Mn5FeAs4 (space group C2/m) by r2SCAN -> formation energy -0.37 eV/atom
LiMgTi2TaC2O3 (space group R3m), (0001) surface by r2SCAN -> surface energy γ 0.80 J m⁻²
Ca7ZrN6 (space group Ibam) by HSE06 with spin-orbit coupling where it matters, averaged at 300 K, over all directions -> direction-averaged hole mass from HSE06 2.08 mₑ
Os3Al2Ge2Si (space group P-4n2), (103) surface by r2SCAN (remark: may be polar) -> surface energy γ 2.01 J m⁻²
NdPdSb2 (space group P4/nmm) by r2SCAN -> mean atomic volume 24.9 Å3/atom [expt.: volume 23.91 Å³/atom (diffraction)]
NaSrHgBi (space group F-43m), temperature: 300, bands: hse06, carriers: holes, doping: 19 by r²SCAN's bands fitted to HSE06's (with spin-orbit coupling) -> E_CBM − E_VBM of the bands used (HSE06+SOC) 0.26 eV
TlSbO2 (space group Pbcm), gap: HSE06, wavelength: 248, period: 100, width: 30, height: 150 by PBEsol with the gap of HSE06, with independent particles -> n_film(248 nm) 2.57, film k at 248 nm 1.88
NaTaTeO6 (space group Imma) by r2SCAN -> mean atomic volume 15.0 Å3/atom
ordered GeSe0.875S0.125 (space group P-1) by r²SCAN+rVV10 -> magnetic moment per atom 0.00 μ_B/atom
BiGeTe3 (space group Cmc21), temperature: 900, bands: hse06, carriers: holes, doping: 19 by AMSET without the carriers' screening of phonons (r²SCAN's bands fitted to HSE06's, with spin-orbit coupling) -> AMSET-calculated hole mobility μh at 900 K 16 cm2/V·s, hole mobility μh at 900 K along the second-highest-mobility axis (AMSET) 15 cm2/V·s, POP share of the total hole scattering rate at 900 K (pure crystal) 92 %, intrinsic hole–polar-phonon scattering rate at 900 K 168.4 per ps, AMSET-calculated mobility at 900 K for a hole concentration of 10¹⁹ cm⁻³ 15 cm2/V·s, hole conductivity σp from AMSET (10¹⁹ holes/cm³, 900 K) 42 S/cm
La2YTa3O12 (space group C2/c) by r2SCAN -> modulus of rigidity (G) 61 GPa, E 159 GPa
LaIrPt2Si (space group P4mm) by r2SCAN -> K0 165 GPa